First-principles data

Task: estimate the DD-RSH-CAM result for Zn2TeSe [P-4m2].
Answer: computed band gap 2.38 eV
When ZnSe0.5Te0.5 (alloy, F-43m) is measured, the band gap is 2.3 eV.

Task: estimate the DFT (PBEsol) result for CoPd₂ [Immm, #71] (remark: without LO-TO splitting).
Answer: highest-frequency Γ mode without LO–TO splitting 228 1/cm

Task: estimate the r2SCAN meta-GGA result for TaCu₅ [P6̄2m, #189].
Answer: formation energy 0.10 eV atom⁻¹

Task: estimate the r2SCAN meta-GGA result for magnesium metasilicate post-perovskite.
Answer: formation energy -2.87 eV atom⁻¹
In the lab, MgSiO3 (I) shows a formation enthalpy of -1548.9 kJ/mol (298.15 K, HF solution calorimetry).

Task: estimate the PET-OMAD-S (machine-learned potential) result for In2GaBN4 [I-42m].
Answer: G_Hill 90.86 GPa, Hill-averaged Young's modulus 233.2 GPa, elastic constant C11 253.9 GPa, elastic constant C12 132.5 GPa, elastic constant C13 142.3 GPa and elastic constant C33 277.3 GPa

Q: What does r2SCAN meta-GGA give for ZrNbGe [P4/nmm, #129]?
A: The computed band gap is 0.00 eV.

Q: What does rSCAN give for V2Si2O7 [Fd-3m]?
A: The volume is 8.6 Å3/atom.

Q: What does r2SCAN+rVV10 give for TaCoSi [P4̄2m, #111]?
A: The reflectance at 589 nm is 47.53 %, the refractive index at 589 nm is 4.700, the optical extinction coefficient at a wavelength of 589 nm is 1.828 and the optical extinction coefficient at a wavelength of 193 nm is 2.914.

Q: What does DFT (PBEsol) give for CoRuAl [P3m1, #156] (on the lattice of CoAgAl)?
A: The computed band gap is 0.00 eV.

Task: estimate the PET-MAD-S 1.6 (machine-learned potential) result for LuZr4In [Cmmm] (remark: without LO-TO splitting).
Answer: highest-frequency Γ mode without LO–TO splitting 157 1/cm

Task: estimate the DFT (PBEsol) result for Ti₂Ge [I4/mcm, #140].
Answer: density of states within about 0.2 eV of the Fermi energy 0.525 states/eV per atom, G_Hill 97.79 GPa, Hill-averaged Young's modulus 237.8 GPa, elastic constant C11 239.8 GPa, elastic constant C12 90.45 GPa and elastic constant C13 80.30 GPa

Task: estimate the HSE06+D3 result for hcp Ar [P63/mmc].
Answer: calculated density 1.560 g/cm3
In experiments on Ar (solid, Fm-3m), the density is 1.65 g/cm³ (frozen solid).

Q: What does HISS+SOC give for In₂AsSb₂P₅ [I4̄m2, #119] (on the lattice of In2AsAl2P5)?
A: The density of states within about 0.2 eV of the Fermi energy is 0.397 states/eV per atom.

Q: What does optB88-vdW give for ZnCu2GeSe4 [I-4] (remark: doubtful: it includes the strain energy of another functional's geometry)?
A: The formation energy is -0.28 eV atom⁻¹.

Task: estimate the SevenNet-l3i5 (machine-learned potential) result for YTiCu₆ [Pmm2, #25].
Answer: formation energy -0.14 eV atom⁻¹

Task: estimate the DFT (PBEsol) result for InGa3AsSb3 [Amm2].
Answer: minimum optical phonon frequency ω_min at the Γ point (imaginary modes negative) 39.77 1/cm, reflectance at 589 nm 43.45 %, refractive index at 589 nm 3.990, refractive index at 193 nm 0.720 and optical extinction coefficient at a wavelength of 193 nm 2.218

Q: What does SCAN+rVV10 give for Rb₃OsO₄ [I4/mmm, #139] (remark: doubtful: the average over energy may be far from the value at the Fermi level itself, and can even change the other way)?
A: The density of states within about 0.2 eV of the Fermi energy is 0.662 states/eV per atom.

Q: What does r2SCAN meta-GGA give for Hf₂TiVO₈ [Pmm2, #25] (+0.8% uniaxial strain along [010])?
A: The maximum first-shell V–neighbour separation r_max is 1.988 Å and the mean transverse normal strain is -0.228 %.

Q: What does HSE06+D3 give for CH4N2O [Pnma] (at 6 GPa)?
A: The computed band gap is 6.52 eV.

Task: estimate the rVV10 result for C₂₀H₁₃Br₂N [P1̄, #2] (remark: without LO-TO splitting).
Answer: highest-frequency Γ mode without LO–TO splitting 3131 1/cm

Task: estimate the rev-vdW-DF2 result for Ti₃ZrS₃Se₅ [Cm, #8] (at 8 GPa).
Answer: volume 18.6 Å3/atom

Q: What does HSE06 hybrid DFT give for Pd₈Al [I4/mmm, #139] (at 6 GPa)?
A: The density of states within about 0.2 eV of the Fermi energy is 0.686 states/eV per atom.

Task: estimate the SCAN result for Sc2TaNbO8 [P2].
Answer: electron effective mass 2.01 m₀

Task: estimate the rVV10 result for C₁₂H₈N₂O₄ [P1̄, #2].
Answer: volume 9.3 Å3/atom
When it is measured, the volume is 9.78 Å³/atom (298 K, diffraction).